Simulation summary

According to HSE12s, Ba4InGa5Si2 [No. 44] has an average volume per atom of 29.1 Å³/atom.
At the HSE06 level, Rh4Ni [I4/m] shows an average volume per atom of 13.0 Å³/atom.
At the HSE06 level, Hg2MnZnS2Se2 [Cm] (remark: not the ground state) shows an average volume per atom of 25.1 Å³/atom.
At the PET-OMAD-S (machine-learned potential) level, In2SbN [P-4m2] shows an average volume per atom of 23.6 Å³/atom.
At the GFN1-xTB (tight binding) level, Ga4Al2P3As3 [No. 115] (under uniaxial strain of +3% in the [100] direction) shows an average volume per atom of 22.8 Å³/atom.
According to GAM, La2Ge2Te [No. 166] has an average volume per atom of 29.5 Å³/atom.
At the LDA level, W3Al [Pm-3n] shows an average volume per atom of 14.9 Å³/atom.
According to MACE-MPA-0+D3(BJ) (machine-learned potential), Cd3Mg2Se2Te3 [No. 160] has an average volume per atom of 31.8 Å³/atom.
At the r2SCAN level, ScIn2N3 [No. 164] ((0001) in-plane biaxial strain of -1.5%) shows an average volume per atom of 12.0 Å³/atom.
According to HSE06, SrNi2As2 [No. 139] (remark: doubtful: it relaxed to a cell whose proportions differ from the given one's by over 8%) has an average volume per atom of 17.4 Å³/atom.
According to PBE0, Rb2PdSeS [C2/m] has an average volume per atom of 28.2 Å³/atom.
According to SevenNet-0 (machine-learned potential), GaAlBAs3 [No. 156] ((0001) in-plane biaxial strain of -3%) has an average volume per atom of 19.2 Å³/atom.
At the PBEsol level, La3CuGa2 [No. 123] shows an average volume per atom of 24.7 Å³/atom.
At the PBEsol level, GeSn4S5 [No. 166] shows an average volume per atom of 22.7 Å³/atom.
At the MACE-MPA-0 (machine-learned potential) level, Sc2GeSe [P63/mmc] shows an average volume per atom of 21.2 Å³/atom.
At the MACE-MPA-0 (machine-learned potential) level, Ag4CuAl5 [No. 187] shows an average volume per atom of 16.2 Å³/atom.
At the r2SCAN level, BaLa2Se4 [No. 227] shows an average volume per atom of 37.9 Å³/atom.
According to SevenNet-l3i5 (machine-learned potential), HfZrGe2O8 [No. 8] (under 20 GPa) has an average volume per atom of 11.5 Å³/atom.
As measured, NiB (Cmcm) has a volume of 8.02 Å³/atom (diffraction). According to LDA, CrB-type NiB has an average volume per atom of 7.7 Å³/atom.
According to PBEsol, In5P3AsSb [Cm] (+1.5% biaxial strain in the (001) plane) has an average volume per atom of 28.0 Å³/atom.
At the r2SCAN level, LiAgGa2S4 [I-42m] (+2.4% biaxial strain in the (001) plane) shows an average volume per atom of 21.0 Å³/atom.
According to HSE06, Fe2GaV [Fm-3m] (-1.5% biaxial strain in the (001) plane) has an average volume per atom of 11.0 Å³/atom.
According to LDA, Sn3SSe5 [No. 146] has an average volume per atom of 24.2 Å³/atom.
According to TM, Nb2N [No. 194] has an average volume per atom of 13.5 Å³/atom.